Simulation summary

Lu3ScS8 (space group P1, triclinic), same cell size and shape as YLu3S8; r2SCAN; average nearest-neighbor distance 2.472 angstrom; average distance from the Sc site to its 7 nearest neighbors 2.721 angstrom
CaBeSbH (space group P3m1, trigonal); AM05; formation energy from the elements -0.54 eV per atom
LiMg2GaS4 (space group I-42m, tetragonal); PBEsol; directional harmonic mean hole mass ⟨1/mh*⟩⁻¹ 0.702 m_0; polycrystalline shear modulus in the Voigt-Reuss-Hill approximation 19.20 GPa; isotropic Young's modulus in the Voigt–Reuss–Hill (VRH) scheme 51.20 GPa; single-crystal elastic constant C11 66.81 GPa; single-crystal elastic constant C12 39.69 GPa
AlIn3P3As (space group Pm, monoclinic); SG4; atomic volume 24.5 A^3/atom
NbNi4Al5 (space group P4/mmm); HSE06; single-crystal elastic constant C33 217.1 GPa; single-crystal elastic constant C44 123.5 GPa; νH 0.294; aggregate compressional wave velocity VP 6.752 km/s; transverse sound velocity vt of the polycrystalline aggregate 3.648 km/s; Debye temperature ΘD from the average sound velocity 519.8 K
ScZrRuAu (space group P4mm, tetragonal), same cell size and shape as ScZrRuRh; LDA; mean density of states in a window of roughly ±0.2 eV centred on EF 0.658 states/eV per atom
MnAu2 (space group I4/mmm, tetragonal); TM; mean density of states in a window of roughly ±0.2 eV centred on EF 0.293 states/eV per atom; Fermi-surface average of vF 8.616 10⁵ m/s; spin polarization near the Fermi level 2.58 %; max. atomic spin moment ms 3.875 μB; vs measured: ordered moment = 3 μB (CaC2 type, for Mn)
AgBSe2 (space group I-42d); r2SCAN+rVV10 (remark: doubtful); directional harmonic mean hole mass ⟨1/mh*⟩⁻¹ 0.375 m_0
ζ-niobium pentoxide; r2SCAN; formation energy from the elements -2.89 eV per atom; vs measured: Nb2O5 (phase not stated): formation enthalpy = -1905 kJ/mol (298 K)
In3GaP2Sb2 (space group C2, monoclinic), (100) in-plane biaxial strain of +3%, no out-of-plane cell relaxation; HSE06; computed minimum direct energy gap 0.374 eV; strain-induced change in total energy 19.41 meV per atom; mean biaxial stress (tension positive) 3.411 GPa
Zr2Ir (space group I4/mcm, tetragonal), +1.5% [100]/[001] shear strain; PET-OMat-S (machine-learned potential); wavenumber of the lowest-lying optical phonon at the Brillouin zone centre (negative if imaginary) 90.43 cm-1
Ta2Nb2AsN3 (space group Pmm2), -0.8% biaxial strain in the (001) plane; r2SCAN; a 2.960 angstrom; unit-cell parameter b 3.008 angstrom; unit-cell parameter c 11.03 angstrom; mass density 11.24 g/cm³; average nearest-neighbor distance 2.289 angstrom; smallest first-neighbour distance of nitrogen 2.253 angstrom
Ru2CuAl (space group P4/mmm, tetragonal); PET-OMAD-S (machine-learned potential) (remark: without LO-TO splitting); ω_max(Γ) 347 cm-1
Ca2HgZnS4 (space group R3m); vdW-DF2; computed electronic band gap 0.76 eV
silver thiophosphate (Ag3PS4) (space group P-43m, cubic); PET-OMAD-S (machine-learned potential); wavenumber of the lowest-lying optical phonon at the Brillouin zone centre (negative if imaginary) 38.46 cm-1
ScBiS3 (space group R3c, rhombohedral), -1.6% [1-100] uniaxial strain; PBEsol (remark: without LO-TO splitting); ω_max(Γ) 338 cm-1
SiC (space group C2/m), -3.6% uniaxial strain along [100]; OFR2; atomic volume 10.6 A^3/atom; vs measured: unstrained SiC (R3m): volume = 10.36 Å³/atom (diffraction)
AuAlS2 (space group P2/c); SevenNet-0 (machine-learned potential); atomic volume 19.3 A^3/atom
ordered Sc0.5Al0.5N (space group P3m1, trigonal), at 7.5 GPa; PBEsol; atomic volume 11.7 A^3/atom
frankdicksonite (barium fluoride), initial structure: fluorite; HLE16; computed electronic band gap 9.09 eV; vs measured: band gap = 10.6 eV
TiW2NbSi4 (space group Pmm2, orthorhombic); LDA; mean density of states in a window of roughly ±0.2 eV centred on EF 0.490 states/eV per atom
Pb3Zr2HfO9 (space group P3m1); M06-SX; computed electronic band gap 4.47 eV
Zn3GaAl (space group P63mc, hexagonal); PET-OMat-S (machine-learned potential); formation energy from the elements 0.02 eV per atom
MnP-type platinum silicide; SevenNet-l3i5 (machine-learned potential); wavenumber of the lowest-lying optical phonon at the Brillouin zone centre (negative if imaginary) -42.77 cm-1